Formula	Space group	Theory	Volume [Å³/atom]	measured
Cr3SiTa2	P6_3/mmc	r2SCAN+rVV10	13	-
Ga5HfMn2	I4/mmm	r²SCAN	15	-
HfO2	P-3m1	r²SCAN	15	HfO2 (P21/c): volume = 11.53 Å³/atom (diffraction)
Al3Fe4Ga	Pmmm	r²SCAN	13	-
O5Sc2Ti	Cmc2_1	r2SCAN+U+rVV10	12	-
GdO8RbW2	C2/c	r2SCAN+U	14	volume = 13.53 Å³/atom (293 K, diffraction)
BeCa2N2	I4/mmm	r²SCAN	14	-
V5Al2C3	R-3m	r²SCAN	11	-